DFT results

We ran DFT (r2SCAN) on NaCl-type baria (at 6 GPa) and found that its volume is 19.9 Å³/atom.

When BeSO4 (space group I-4) is calculated with HSE06@PBE, the calculated smallest direct gap is 9.238 eV.

When ordered CdSe₀.₇₅S₀.₂₅ (space group P-43m, cubic) is calculated with PBE+D3(BJ) (remark: doubtful: it includes the strain energy of another functional's geometry), the energy of mixing from CdS and CdSe in the F-43m structure is 3.628 meV/atom.

In experiments on ZnSe (F-43m), the C44 is 40.6 GPa (298 K), the Poisson's ratio is 0.28 (polycrystal, CVD), the longitudinal speed of sound is 4.27 km/s (298 K), the transverse speed of sound is 2.46 km/s and the Debye temperature is 271.7 K (calorimetric, extrapolated to 0 K). When zinc-blende ZnSe is calculated with DFT (PBE), the elastic constant C44 is 37.02 GPa, the Poisson's ratio (Hill average) is 0.294, the longitudinal speed of sound in a polycrystal is 4.277 km/s, the transverse speed of sound in a polycrystal is 2.310 km/s and the elastic Debye temperature is 267.9 K.

We ran DFT (PBEsol) on Pb2SnS2Se (space group I4/mmm) (+0.75% biaxial strain in the (001) plane) (remark: without LO-TO splitting) and found that its highest zone-center phonon frequency is 172 cm-1.

We ran DFT (PBE) on HfSiC₂ (space group P-4m2, tetragonal) (remark: without LO-TO splitting) and found that its highest zone-center phonon frequency is 748 cm-1.

Measurements on ZnTe (F-43m) find a shear modulus of 23 GPa (polycrystal, 298 K), a Young's modulus of 61.1 GPa, a C11 of 72.2 GPa (cubic), a C12 of 40.7 GPa (300 K) and a C44 of 32.1 GPa. When ZnTe (zinc telluride) (space group F-43m, cubic) is calculated with DFT (PBEsol), the shear modulus (Hill average) is 24.15 GPa, the Young's modulus (Hill average) is 62.75 GPa, the elastic constant C11 is 72.97 GPa, the elastic constant C12 is 41.64 GPa and the elastic constant C44 is 32.29 GPa.

In experiments on BAsO4 (I-4), the volume is 11.26 Å³/atom (diffraction). When cristobalite-type boron arsenate (space group I-4, tetragonal) is calculated with DFT (PBEsol), the volume is 11.6 Å³/atom.

When the Pt-Al compound PtAl₄ (space group I4/mmm, tetragonal) is calculated with DFT (r2SCAN), the volume is 15.4 Å³/atom.

We ran DFT (r2SCAN) on the titanium tantalum nitride TiTaN₂ (space group P-6m2, hexagonal) and found that its bulk modulus is 320 GPa.

We ran PET-OMat-S (machine-learned potential) on ordered Ta₀.₅Nb₀.₅Mo (space group Fm-3m, cubic) and found that its longitudinal speed of sound in a polycrystal is 5.064 km/s, its transverse speed of sound in a polycrystal is 2.237 km/s and its elastic Debye temperature is 293.0 K.

When NaIn (Fd-3m) is measured, the volume is 24.63 Å³/atom (diffraction). When the Na-In compound NaIn (space group Fd-3m, cubic) is calculated with MACE-MPA-0 (machine-learned potential), the volume is 25.9 Å³/atom.

Experiment gives KCl (Fm-3m) a volume of 31.08 Å³/atom (298 K, diffraction). When rock-salt KCl (space group Fm-3m) is calculated with DFT (LDA), the volume is 28.2 Å³/atom.

We ran EAM (force field) on the Mo-Au compound MoAu (space group Pm-3m, cubic) and found that its energy of mixing from Mo and Au in the Im-3m structure is 286.2 meV/atom.

When ordered LiI₀.₁₂₅Cl₀.₈₇₅ (space group Fm-3m, cubic) is calculated with DFT (PBE), the calculated band gap is 5.00 eV.

We ran PET-OMat-S (machine-learned potential) on inverse perovskite barium lithium fluoride and found that its volume is 13.3 Å³/atom.

Experimentally, BaSe (Fm-3m) has a band gap of 3.58 eV. When rock-salt BaSe (space group Fm-3m) is calculated with PBE0, the calculated band gap is 3.52 eV.

We ran DFT (PBEsol) on CsCl-type cobalt monoaluminide (+0.75% uniaxial strain along [110]) and found that its density of states within about 0.2 eV of the Fermi level is 0.407 states/eV per atom, its Drude plasma energy (mean over directions) is 4.029 eV, its resistivity times mean free path, ρλ (mean over directions) is 17.09 10⁻¹⁶ Ω m², its energy relative to the unstrained cell is 0.649 meV/atom and its uniaxial stress, positive in tension is 2.411 GPa.

We ran PET-OMAD-S (machine-learned potential) on GaBSb₂ (space group P-4m2, tetragonal) and found that its formation energy is 0.25 eV/atom.

When HgZn₂S₂Te (space group P3m1, trigonal) is calculated with DFT (PBEsol), the density is 5.992 g/cm³, the mean distance to the nearest neighbour is 2.428 Å, the lattice constant a is 4.085 Å, the lattice constant c is 10.03 Å and the mean distance from the Hg site to its 4 nearest neighbours is 2.537 Å.

Measurements on HgSe (F-43m) at ambient pressure find a volume of 28.07 Å³/atom (diffraction). When zinc-blende mercury(II) selenide (space group F-43m, cubic) (at 2 GPa) is calculated with DFT (PBEsol), the volume is 28.0 Å³/atom.

We ran GFN1-xTB (tight binding) on In4P3Sb (space group I-42m) and found that its lowest optical phonon at the zone centre (negative if imaginary) is 26.35 cm⁻¹.

In experiments on ZnO (F-43m), the band gap is 3.27 eV (zinc blende). When ZnO (space group F-43m) is calculated with hybrid DFT (HSE06), the calculated band gap is 2.39 eV.

We ran PET-OMAD-S (machine-learned potential) on C40 niobium disilicide (remark: without LO-TO splitting) and found that its highest zone-center phonon frequency is 377 cm-1.

Experiment gives CaCN2 (R-3m) a formation enthalpy of -84 kcal/mol (298 K). We ran DFT (LDA) on CaCN2 (space group R-3m) and found that its formation energy is -1.18 eV/atom.

When ordered Cd₀.₅Hg₀.₅S (space group P-4m2, tetragonal) is calculated with PET-OMAD-S (machine-learned potential), the transverse speed of sound in a polycrystal is 1.586 km/s and the elastic Debye temperature is 182.3 K.

We ran DFT (r2SCAN) on W2RuCu (space group I4/mmm) and found that its resistivity times mean free path, ρλ (mean over directions) is 9.966 10⁻¹⁶ Ω m², its resistivity times mean free path, ρλ (in the basal plane) is 8.804 10⁻¹⁶ Ω m², its resistivity times mean free path, ρλ (along c) is 13.54 10⁻¹⁶ Ω m² and its Poisson's ratio (Hill average) is 0.349.

We ran DFT (LDA) on defect chalcopyrite zinc indium selenide and found that its formation energy is -0.56 eV/atom.

In the lab, SiC (cubic, F-43m) shows a smallest direct gap of 6.0 eV (300 K). When moissanite-6H (carborundum) is calculated with HSE06@PBE, the calculated smallest direct gap is 4.187 eV.

When the Ba-Hg compound BaHg (space group R-3m, rhombohedral) is calculated with DFT (PBEsol), the transverse speed of sound in a polycrystal is 1.398 km/s and the elastic Debye temperature is 142.7 K.

When hexagonal lanthanum oxysulphide (space group P-3m1, trigonal) (+2.4% biaxial strain in the (0001) plane, other dimensions held) is calculated with DFT (PBEsol), the hole mass (harmonic mean over directions) is 1.724 m_e, the energy relative to the unstrained cell is 16.23 meV/atom and the mean in-plane stress, positive in tension is 5.327 GPa.

Experiment gives KZnF3 (Pm-3m) a shear modulus of 39.2 GPa (cubic perovskite, 295 K, Hill average of measured single-crystal elastic constants, ultrasonic pulse), a C11 of 134.5 GPa, a C12 of 52.7 GPa and a C44 of 38.1 GPa. When cubic potassium zinc trifluoride is calculated with DFT (LDA), the shear modulus (Hill average) is 40.94 GPa, the Young's modulus (Hill average) is 107.6 GPa, the elastic constant C11 is 166.9 GPa, the elastic constant C12 is 61.59 GPa and the elastic constant C44 is 34.57 GPa.